MgSc₃N (Pm3̄m) by r2SCAN+SOC => D(E) averaged from about 0.2 eV below to about 0.2 eV above EF 0.915 states/eV per atom
Ni₂AuZn₃ (P4/mmm) by DFT (PBEsol) => D(E) averaged from about 0.2 eV below to about 0.2 eV above EF 0.389 states/eV per atom, polycrystalline shear modulus in the Voigt-Reuss-Hill approximation 44.23 GPa, Young's modulus (Voigt–Reuss–Hill average) 121.4 GPa, C11 227.1 GPa, C12 114.8 GPa, C13 144.5 GPa
AgCu₂Pt (I4̄m2) by OFR2 => D(E) averaged from about 0.2 eV below to about 0.2 eV above EF 0.344 states/eV per atom
HfZrN (Pmn2₁) by DFT-LDA => D(E) averaged from about 0.2 eV below to about 0.2 eV above EF 0.489 states/eV per atom
MgHfRuAu (F-43m), on the lattice of MgHfRuRh by r2SCAN meta-GGA => D(E) averaged from about 0.2 eV below to about 0.2 eV above EF 0.492 states/eV per atom, average Fermi velocity 5.963 10⁵ m/s, orientationally averaged unscreened plasma frequency 5.630 eV, bulk resistivity × MFP, directional mean 10.29 10⁻¹⁶ Ω m²
HfTiNS (P3̄m1) by r2SCAN+SOC => D(E) averaged from about 0.2 eV below to about 0.2 eV above EF 0.390 states/eV per atom
Co₂Al₅ (C2/m) by DFT (PBEsol) => D(E) averaged from about 0.2 eV below to about 0.2 eV above EF 0.375 states/eV per atom
TaNbW₆ (Cmmm) by HSE12s => D(E) averaged from about 0.2 eV below to about 0.2 eV above EF 0.269 states/eV per atom
Mn2B (I4/mcm), at 8 GPa by r2SCAN meta-GGA => D(E) averaged from about 0.2 eV below to about 0.2 eV above EF 0.741 states/eV per atom
Ti4RuCu (P4/mmm), on the lattice of Ti4RuAg by HSE06 hybrid DFT => D(E) averaged from about 0.2 eV below to about 0.2 eV above EF 0.482 states/eV per atom
YSc2Au3 (P4/mmm) by r2SCAN meta-GGA => D(E) averaged from about 0.2 eV below to about 0.2 eV above EF 0.606 states/eV per atom, orientationally averaged unscreened plasma frequency 5.063 eV, basal-plane Drude plasma energy ħω_p 5.637 eV, c-axis unscreened plasma energy 3.656 eV, bulk resistivity × MFP, directional mean 11.88 10⁻¹⁶ Ω m², product of resistivity and electron mean free path in the ab plane 9.687 10⁻¹⁶ Ω m²
Mg₂ScPd₃ (P4/mmm), under uniaxial strain of +3% in the [110] direction by r2SCAN+SOC => D(E) averaged from about 0.2 eV below to about 0.2 eV above EF 0.389 states/eV per atom, σ_uniaxial (tensile > 0) 3.747 GPa
TaWMoAs₃ (R3), same cell size and shape as TaWMoP₃ by GAM => D(E) averaged from about 0.2 eV below to about 0.2 eV above EF 0.441 states/eV per atom
NiPdZn₂As₂ (P4̄m2), under uniaxial strain of -1.5% in the [100] direction by HSE12s => D(E) averaged from about 0.2 eV below to about 0.2 eV above EF 0.231 states/eV per atom, strain-induced change in total energy 0.762 meV atom⁻¹, σ_uniaxial (tensile > 0) -0.975 GPa
W₂N (P6₃/mmc) by DFT-LDA => D(E) averaged from about 0.2 eV below to about 0.2 eV above EF 0.642 states/eV per atom
MoPtCu (P6̄m2) by DFT (PBEsol) => D(E) averaged from about 0.2 eV below to about 0.2 eV above EF 0.444 states/eV per atom, average Fermi velocity 4.973 10⁵ m/s, polycrystalline shear modulus in the Voigt-Reuss-Hill approximation 112.5 GPa, Young's modulus (Voigt–Reuss–Hill average) 295.3 GPa, C11 448.4 GPa, C12 216.0 GPa
BaSrPdAg (Amm2), under biaxial strain of -2% in the (001) plane by r2SCAN+SOC => D(E) averaged from about 0.2 eV below to about 0.2 eV above EF 0.477 states/eV per atom, average Fermi velocity 5.339 10⁵ m/s, strain-induced change in total energy 4.268 meV atom⁻¹, mean in-plane stress σ∥ (positive = tensile) -1.110 GPa
TaTiW₆ (P4/mmm) by mBEEF (remark: doubtful) => D(E) averaged from about 0.2 eV below to about 0.2 eV above EF 0.505 states/eV per atom
ScAg₂Ga₂ (I4/mmm), same cell size and shape as YAg₂Ga₂ by HSE06 hybrid DFT => D(E) averaged from about 0.2 eV below to about 0.2 eV above EF 0.414 states/eV per atom
RhNi2Ag3 (P4/mmm) by HISS => D(E) averaged from about 0.2 eV below to about 0.2 eV above EF 0.297 states/eV per atom, spin polarization near the Fermi level -23.97 %, max. atomic spin moment ms 1.431 μ_B
Cu₄Ni (C2/m), same cell size and shape as Cu₄Al by DFT-LDA => D(E) averaged from about 0.2 eV below to about 0.2 eV above EF 0.430 states/eV per atom
HfAg2 (P6/mmm), on the lattice of HfCu2 by r2SCAN meta-GGA => D(E) averaged from about 0.2 eV below to about 0.2 eV above EF 0.463 states/eV per atom, average Fermi velocity 5.414 10⁵ m/s, orientationally averaged unscreened plasma frequency 5.395 eV, basal-plane Drude plasma energy ħω_p 5.032 eV, c-axis unscreened plasma energy 6.057 eV, bulk resistivity × MFP, directional mean 10.90 10⁻¹⁶ Ω m²
WRuAg₂ (Cmcm) by optB88-vdW => D(E) averaged from about 0.2 eV below to about 0.2 eV above EF 0.575 states/eV per atom
hcp Co (P63/mmc), +2% uniaxial strain along [1-100], other dimensions held by PBEsol+SOC => D(E) averaged from about 0.2 eV below to about 0.2 eV above EF 0.870 states/eV per atom, max. atomic spin moment ms 1.601 μ_B, maximum on-site orbital magnetic moment (absolute value) 0.075 μ_B [expt.: unstrained Co (P63/mmc): ordered moment 1.71 μB (powder, for Co)]